Simulation summary

At the TASK level, a (11-20)-oriented Cd4HgS2Se3 surface (R3m) (4.2 Å film) shows an ionization potential of 5.94 eV. At the BEEF-vdW level, a two-dimensional crystal of WMoS4 (Cmm2) (2 layers) shows an ionization potential of 5.75 eV. According to vdW-DF-cx, a two-dimensional crystal of InGa2Te3 (C2/m) (1 layer) has an ionization potential of 4.97 eV. At the HSE12+SOC level, the (010) surface of Li2NbO3 (C2/m) (13.2 Å film) shows an ionization potential of 4.60 eV. At the DFT (LDA) level, a (010)-oriented MgZn2Se2Te surface (Cm) (4.2 Å film) shows an ionization potential of 6.05 eV. At the HLE17 level, a (001) film of RhAsTe (about 12 Å thick) shows an ionization potential of 5.77 eV. At the DFT-HSE06 level, a (11-20)-oriented CsAuF6 surface (R-3) (11.9 Å film) shows an ionization potential of 10.36 eV. At the optPBE-vdW level, a (10-10)-oriented InSnBr3 surface (R-3) (4.5 Å film) shows an ionization potential of 5.92 eV. At the DFT-PBEsol level, a (010)-oriented Mg2CdZnO4 surface (Cm) (6.7 Å film) shows an ionization potential of 5.78 eV. At the DFT-PBEsol level, a (010)-oriented SrZn2F6 surface (C2/m) (6.0 Å film) shows an ionization potential of 7.22 eV. According to DFT-PBEsol, the (11-20) surface of PbS (P63/mmc) (4.1 Å film) has an ionization potential of 4.82 eV. In the lab, PbS (Fm-3m) shows an ionisation energy of 5 eV (photoemission threshold). According to r2SCAN+D3(BJ), a two-dimensional crystal of RhPoBr (C2/m) (1 layer) has an ionization potential of 5.31 eV. At the r2SCAN+D3(BJ)-ATM level, a (100)-oriented SrRuSb2 surface (P4/nmm) (4.4 Å film) shows an ionization potential of 4.20 eV. At the DFT-PBEsol level, a (010)-oriented RbAu2AsS4 surface (I222) (11.8 Å film) shows an ionization potential of 5.44 eV. At the DFT-HSE06 level, the (100) surface of CaSnO3 (Pnma) (11.4 Å film) shows an ionization potential of 7.27 eV. When CaSnO3 (Pnma) is measured, the ionisation energy is 8.207 eV (film, 17 nm, in situ UPS). According to HISS, a (010)-oriented Sc2InN3 surface (C2/c) (4.8 Å film) has an ionization potential of 4.68 eV. According to DFT (LDA), the (100) surface of orthorhombic BeSiN2 (Pna21) (12.4 Å film) has an ionization potential of 6.08 eV. At the PBEsol+D3(BJ) level, a (100)-oriented KHSe3 surface (P-1) (12.6 Å film) shows an ionization potential of 4.64 eV. According to DFT-HSE06, a (10-10)-oriented β-Be3N2 surface (7.4 Å film) has an ionization potential of 5.75 eV. According to HSEsol, a sheet of PbZnSeTe (P3m1) (1 layer) (remark: doubtful) has an ionization potential of 6.20 eV. At the r2SCAN+D3(BJ)-ATM level, a (11-20)-oriented NaBC surface (P63/mmc) (5.6 Å film) shows an ionization potential of 3.00 eV. At the DFT-PBEsol level, a (100)-oriented Sr4CaS5 surface (I4/mmm) (4.2 Å film) shows an ionization potential of 4.68 eV. At the DFT-r2SCAN level, a (010)-oriented Sc2Se3 surface (P21/m) (3.8 Å film) shows an ionization potential of 6.33 eV. According to DFT-HSE06, a (010)-oriented orthorhombic-I ZrO2 surface (Pbca) (15.1 Å film) has an ionization potential of 8.12 eV.